Simulation summary

HSE06+D3 predicts that Bi2 I1 La1 O4 in P4/mmm has a calculated E_g^dir of 2.71 eV, a theoretical density of 8.38 g/cm^3 and an energy above the convex hull of competing phases of -87 meV atom⁻¹.

r²SCAN predicts that Ba2SbI in R-3m has an electronic part of the relative permittivity at the r²SCAN level of 6.02.

r²SCAN predicts that Ba1 Ge3 Ni3 in Pm-3n has a total magnetic moment per atom of 0.00 μ_B/atom.

r²SCAN gives Cu1 Ga1 Y1 in Pnma a theoretical density of 6.54 g/cm^3, an energy above the convex hull of competing phases of -37 meV atom⁻¹, an atomization energy per atom of 4.20 eV per atom and a DOS at E_F of 0.51 per eV per atom.

r²SCAN gives Ga1 In1 Li2 S4 in Pc a calculated band-gap energy of 3.12 eV.

r²SCAN gives Fe1 Rh3 in I4/mmm a theoretical density of 11.25 g/cm^3, an energy above the convex hull of competing phases of 27 meV atom⁻¹, an atomization energy per atom of 5.34 eV per atom and a DOS at E_F of 0.72 per eV per atom.

r2SCAN+U gives O4 V3 in I4_1md a maximum local magnetic moment of 1.81 Bohr magnetons, a μ_0M of 0.00 T and an energy change from FM to the most stable non-FM ordering of -68 meV per magnetic atom.

In experiments on KAg2SbS4 (I-42m), the volume is 25.01 Å³/atom (diffraction). r2SCAN+rVV10 predicts that KAg2SbS4 in I222 has a volume per atom of 24.6 Å3/atom.